Task: estimate the PET-OMATPES (a learned potential that was trained on r²SCAN), at its own relaxed structure and not DFT's result for L12 YPd3 (Pm-3m).
Answer: cell volume per atom 17.2 Å³ per atom
Measurements on YPd3 (Pm-3m) find a volume of 16.74 Å³/atom (diffraction).

Q: What does MS2 give for rhodochrosite (MnCO3) (R-3c)?
A: The cell volume per atom is 10.2 Å³ per atom.
In the lab, it shows a volume of 10.28 Å³/atom (diffraction).